r²SCAN predicts that Al4Ni15Cr in P4/mmm, tetragonal has a cell volume per atom of 11 A^3/atom.
r²SCAN gives CoAcC2 in Amm2, orthorhombic a cell volume per atom of 15 A^3/atom.
r2SCAN+U+rVV10 predicts that CrInCl4 in C2/c, monoclinic has a cell volume per atom of 26 A^3/atom.
r²SCAN predicts that Ag6ClF7 in R3, rhombohedral has a cell volume per atom of 15 A^3/atom.
r2SCAN+U gives CaLaMo2O6 in Pm a cell volume per atom of 13 A^3/atom.
r²SCAN predicts that CuNi2Fe in R-3m, rhombohedral has a cell volume per atom of 11 A^3/atom.
r²SCAN gives Al8Sr14As3 in R-3, rhombohedral a cell volume per atom of 33 A^3/atom.
r²SCAN predicts that Ag5RuY6 in Cmmm, orthorhombic has a cell volume per atom of 23 A^3/atom.
In the lab, Fe2As2O7·2H2O (P21/c) shows a volume of 10.61 Å³/atom (120 K, diffraction). r2SCAN+U predicts that Fe2As2O7·2H2O in P21/c has a cell volume per atom of 11 A^3/atom.
r²SCAN predicts that Ga2FeZr3Hf3 in P-62m, hexagonal has a cell volume per atom of 20 A^3/atom.
r²SCAN gives Rh6HfMg5 in Cmmm, orthorhombic a cell volume per atom of 15 A^3/atom.
r²SCAN gives Sc12Co5Sb in Immm a cell volume per atom of 19 A^3/atom.